Computed values

* KSbS2 in R-3m: LDA lowest optical phonon at the zone centre (negative if imaginary) 68.56 cm⁻¹
* Sn4C3Ge in P-43m, No. 215: r2SCAN lowest optical phonon at the zone centre (negative if imaginary) 97.44 cm⁻¹
* Fe3Mn in R-3m: MEAM (force field) lowest optical phonon at the zone centre (negative if imaginary) 90.63 cm⁻¹
* ordered Zr0.5Hf0.5O2 in Pmmn, No. 59: LDA lowest optical phonon at the zone centre (negative if imaginary) 53.15 cm⁻¹, mean electronic relative permittivity 5.391, long-wavelength refractive index (mean over directions) 2.322
* B8N6PAs in Pmm2, No. 25: PBE+D3(BJ) lowest optical phonon at the zone centre (negative if imaginary) -220.0 cm⁻¹
* quartz-type GeO2: LDA lowest optical phonon at the zone centre (negative if imaginary) 123.1 cm⁻¹, mean electronic relative permittivity 3.239, long-wavelength refractive index (mean over directions) 1.800, birefringence (extraordinary less ordinary index) 0.033 [experimental value: refractive index 1.735 (quartz), size of the birefringence 0.04 (hexagonal); GeO2 (P42/mnm): electronic permittivity 4.1 (in the basal plane)]
* LiInS2 in Pmmm, No. 47: PBEsol lowest optical phonon at the zone centre (negative if imaginary) -84.62 cm⁻¹
* In2GaAl2N5 in R3m: PET-OMat-S (machine-learned potential) lowest optical phonon at the zone centre (negative if imaginary) 64.26 cm⁻¹